Computed values

| formula | symmetry | method | QSGW direct band gap [eV] | experiment |
|---|---|---|---|---|
| hexagonal Al4SiC4 | P6_3mc, hexagonal | QSGW | 3.41 | smallest direct gap = 3.2 eV (hexagonal wurtzite-type Al4SiC4, phase modulated spectroscopic ellipsometry) |